First-principles data

α-cobalt(II) metavanadate
functional: r2SCAN+U+rVV10
net magnetization: 0.00 μB/atom
experiment: saturation moment per atom 0.5 μB (powder, in a saturating field, 2 K, SQUID-VSM)

gadolinium(III) iodide (GdI3) (C2/m)
functional: r2SCAN+rVV10
volume per atom: 43.4 Å³ per atom